Computed values

- CsLiTa2O6 in Fm-3m: SevenNet-l3i5 (machine-learned potential) (remark: without LO-TO splitting) highest optical phonon frequency at Γ 847 cm^-1
- SiGe in R-3m, +1.5% biaxial strain in the (0001) plane: GW (G0W0@PBE) calculated band gap Eg 0.84 eV; vs observed: Si0.5Ge0.5 (alloy, amorphous): optical gap = 1.43 eV (film, hydrogenated a-Si,Ge:H, about 50 at.% Ge, magnetron sputtered, Tauc plot)
- MnP-type NiSi in Pnma, +3% biaxial strain in the (001) plane, other dimensions held: GFN1-xTB (tight binding) (remark: doubtful: it relaxed to a cell whose proportions differ from the given one's by over 8%) lowest ω_opt(Γ) (< 0 if imaginary) 36.35 cm^-1
- Zn2As2O7 in C2/m, -2% biaxial strain in the (010) plane: r2SCAN cell volume per atom 11.8 Å³/atom; vs observed: unstrained Zn2As2O7 (C2/c): volume = 12.13 Å³/atom (240 K, diffraction)
- CrNbN2 in P4/mmm, spins alternating (001) planes: PBEsol DOS near EF (about ±0.4 eV) 0.531 states/eV per atom, maximum spin magnetic moment on a single atom 2.246 μ_B, energy relative to the FM-initialized state 81.91 meV per Cr atom
- SnBi in Fm-3m: r2SCAN cell volume per atom 31.5 Å³/atom
- TiTaGe2Si2 in C2: PBE cell volume per atom 15.4 Å³/atom
- CdZnHg2Te4 in P-42m, +3% uniaxial strain along [001]: Stillinger-Weber (force field) lowest ω_opt(Γ) (< 0 if imaginary) 55.44 cm^-1
- CuNi3 in Pm-3m, at 2 GPa: EAM (force field) lowest ω_opt(Γ) (< 0 if imaginary) 207.2 cm^-1
- TaNb3O8 in C2/m, +1% uniaxial strain along [100]: PBE cell volume per atom 12.0 Å³/atom
- Ta3NbO10 in Pm, +2% biaxial strain in the (001) plane: PBE0@PBE calculated band gap Eg 4.79 eV
- Ni2AuAg in C2/m, no spin: r²SCAN+rVV10 (remark: doubtful: it includes the strain energy of another functional's geometry) total energy relative to the FM-initialised calculation 48.12 meV per Ni atom
- In3Ga3Al2N8 in Cm: PBE hole eff. mass (directional harmonic avg.) 0.398 mₑ
- TiNi4As2 in P4_2/mnm, +1.5% uniaxial strain along [110]: PBEsol DOS near EF (about ±0.4 eV) 0.813 states/eV per atom, strain energy 1.444 meV atom⁻¹, uniaxial stress (tension positive) 2.450 GPa
- SbI3, sheet: HSE06 calculated band gap Eg 2.81 eV
- GeSi2O6 in C222: r2SCAN electron band mass 0.53 mₑ
- Mg4SnN4 in P-43m: PBE K0 109 GPa
- Ba2MgFe4Si4 in Cmcm: PBE maximum spin magnetic moment on a single atom 1.530 μ_B
- HfTe2, freestanding sheet: PBE workfunction 4.38 eV
- B1 CrN, -3% uniaxial strain along [111]: AM05 (remark: not the ground state) mean Fermi velocity ⟨vF⟩ 2.371 10⁵ m/s, spin polarisation in the vicinity of the Fermi level 63.11 %, maximum spin magnetic moment on a single atom 1.970 μ_B; vs observed: unstrained CrN (Fm-3m): ordered moment = 2.4 μB (for Cr, in the orthorhombic phase below the Néel point, by neutron diffraction)
- CdTe: PBEsol (remark: doubtful) ⟨ε∞⟩ 9.526, polarization-averaged long-wavelength refractive index 3.087; vs observed: electronic permittivity = 7.3 (single crystal, 293 K, polished on pitch, infrared reflectivity), refractive index = 2.69 (at 10000 nm, 298 K)
- HfZr2N3 in P-3m1: PW91 (remark: doubtful: it includes the strain energy of another functional's geometry) formation enthalpy -1.78 eV/atom
- SnGeSiN4 in Pm, -1.2% biaxial strain in the (100) plane: PBEsol (remark: doubtful) hole eff. mass (directional harmonic avg.) 3.590 mₑ
- Sb2Se3 in Pnnm: HSE06@PBE calculated minimum direct band gap 0.680 eV; vs observed: Sb2Se3 (Pnma): smallest direct gap = 1.22 eV
- BaSrHfGeO6 in F-43m: r2SCAN formation enthalpy -3.12 eV/atom
- wurtzite GaSb in P6_3mc, -1.5% uniaxial strain along [11-20]: LDA lowest ω_opt(Γ) (< 0 if imaginary) 34.69 cm^-1
- ScGe2SbTe5 in P3m1, -0.8% uniaxial strain along [1-100]: LDA cell volume per atom 27.9 Å³/atom
- cubic SrTiO3 in Pm-3m, -1.5% biaxial strain in the (001) plane: rigid-ion Morse (force field) cell volume per atom 11.9 Å³/atom; vs observed: unstrained SrTiO3 (Pm-3m): volume = 11.85 Å³/atom (diffraction)
- Cs2SnBr4Cl2 in I4/mmm: AM05 C33 12.39 GPa, C44 5.32 GPa, ν_VRH 0.255, speed of sound (longitudinal, polycrystalline) 1.883 km/s, transverse elastic wave velocity in the polycrystal 1.079 km/s, θD from elastic constants 107.1 K
- SiGe7 in Amm2, +2% uniaxial strain along [010]: PBE lowest ω_opt(Γ) (< 0 if imaginary) 60.57 cm^-1
- SnO2 in P4_2/nmc: LDA cell volume per atom 11.1 Å³/atom; vs observed: SnO2 (P42/mnm): volume = 11.91 Å³/atom (diffraction)
- rutile-type ZrO2: HSE06@PBE calculated band gap Eg 5.64 eV; vs observed: ZrO2 (P21/c): band gap = 5.5 eV